Heusler Au2ZrIn (space group Fm-3m), compare: mixture by RPBE against the same mixture relaxed again → RPBE formation energy with respect to the mixture of competing phases 23 meV atom⁻¹
rhombohedral Sr3B2O6 (space group R-3c), (01-15) face by r2SCAN → surface formation energy 0.80 J/m^2
tetragonal Co5Fe11 (space group P4/mmm), (102) face by r2SCAN → surface formation energy 2.82 J/m^2
cubic Ir3Bi3O11 (space group Pn-3) by r2SCAN (remark: the magnetic order is undecided) → maximum magnetic moment on an individual atom 0.28 μB, J_s 0.00 T, magnitude of the spin polarisation of the Fermi-level density of states 0.00 %, energy of the lowest non-ferromagnetic order relative to the ferromagnetic state -10 meV per magnetic atom
tetragonal SnTi2O6 (space group P42/mnm), species: O2 by r2SCAN → O2 release energy 5.61 eV per molecule, relative mass loss Δm/m_0 for the first O2 release step 10.3 %
Zr2Co (space group I4/mcm) by r2SCAN → E_f -0.17 eV/atom; vs measured: formation enthalpy = -79.3 kJ/mol (by direct synthesis calorimetry)
hexagonal Ir3ScB2 (space group P6/mmm), (11-21) face by r2SCAN → workfunction 4.95 eV
cubic Pt15RuSi8 (space group F-43m) by r2SCAN → shear modulus G 72 GPa, Young's modulus of elasticity 196 GPa
orthorhombic NbBiO4 (space group Pbcn), (010) face by band alignment in G0W0 (on r2SCAN's bands) → IP (G0W0) 6.77 eV, one-shot GW electron affinity at the most stable facet 2.84 eV
monoclinic Pd9Ba2Sb3 (space group C2/c), N interstitial defect by r2SCAN → binding energy (BE) of one additional N atom -1.69 eV, lattice volume expansion due to a single nitrogen interstitial 21.8 Å3, net spin moment change of the simulation cell after inserting one nitrogen atom 0.00 μB
orthorhombic In3Au3Ba (space group Pmmn), (001) face by r2SCAN+rVV10 → surface formation energy 0.97 J/m^2
Fe5Ga2Ge (space group I4/mmm) by r2SCAN → bulk elastic modulus 140 GPa
tetragonal Cu3Pt4Si (space group I4/mmm), (116) face by r2SCAN → workfunction 5.10 eV
orthorhombic ordered Mg0.4Cd0.2Zn0.4Se (space group Imm2) by DD-RSH-CAM with spin-orbit coupling → calculated band gap 3.10 eV
orthorhombic InCaI3 (space group Cmcm) by r2SCAN+U, scaled to measurement → r²SCAN+U emission energy E_em of Mn²⁺ 1.92 eV
Ga27As26N (space group P1), Mo on Ga's site by the study of a defect in HSE06 (with r2SCAN's lattice and size correction) → donor level below the CBM (HSE06) 0.53 eV, HSE06 depth of the defect's deepest level from the nearer band edge 0.53 eV
monoclinic Zr3Sc2Ge4 (space group P21/c) by r2SCAN → bulk elastic modulus 112 GPa
tetragonal Ir4Rh (space group I4/m) by r2SCAN → density ρ 20.54 g/cm3, signed distance to the hull of all other phases (positive above) 2 meV atom⁻¹, cohesion energy 6.80 eV/atom, D(E_F) 0.99 per eV per atom
cubic RuTeSe (space group P213) by r2SCAN+rVV10 → hydrogenic donor ionization energy E_D 9.1 meV, effective donor Bohr radius a_D 35.9 Å, static relative permittivity ε_r screening a point charge 21.9
monoclinic C6O2F4 (space group P21/c), P substitutional on O by r2SCAN+rVV10, against HSE06's band edges → donor level below the CBM 2.37 eV, acceptor level above the VBM 2.71 eV, min(E_T − E_V, E_C − E_T) for the deepest defect level 0.36 eV
cubic Al3Co4Ge (space group Im-3m) by r2SCAN → bulk elastic modulus 189 GPa
triclinic ordered LaIn0.125Ga0.875O3 (space group P-1) by HSE06 → density ρ 7.20 g/cm3, signed distance to the hull of all other phases (positive above) 36 meV atom⁻¹
monoclinic HfTl2Se3 (space group P21/m), start: r²SCAN, carriers: holes by G0W0 from r2SCAN, with spin-orbit coupling where it matters, at 300 K → G0W0 hole density-of-states effective mass 0.44 m₀
orthorhombic ZrCuNaSe3 (space group Pnma) by r2SCAN, from the elastic constants → compressional wave speed in the polycrystal 3.47 km s⁻¹, shear-wave speed in the polycrystal 1.86 km s⁻¹, Θ_D (elastic) 206 K
YAl15As16S48 (space group Cm) by HSE06 → calculated band gap 1.81 eV
cubic Sn2Tm2O7 (space group Fd-3m) by HSE06 → volume per atom 12.4 Å3/atom
hexagonal Ti5Si3 by r2SCAN, with faces that a learned potential relaxed and DFT didn't → nanoparticle formation energy ΔE_f at a size of 5 nm, using slab models relaxed only with a machine-learned interatomic potential -0.511 eV/atom
MgZnSe2 (space group R3m), (11-20) surface by r2SCAN → surface formation energy 0.46 J/m^2
orthorhombic HgDy4Se2 (space group Cmcm) by r2SCAN+rVV10 → bulk elastic modulus 76 GPa
trigonal Au6Tl4Se5 (space group P31m) by r2SCAN → volume per atom 29.2 Å3/atom
triclinic W3Bi17O34 (space group P1), (1-21) face by r2SCAN (remark: perhaps lowered by a distortion) → surface formation energy 0.42 J/m^2
In2Te5(II) (space group C2/c) by r2SCAN+rVV10 → volume per atom 34.9 Å3/atom; vs measured: volume = 35.19 Å³/atom (diffraction)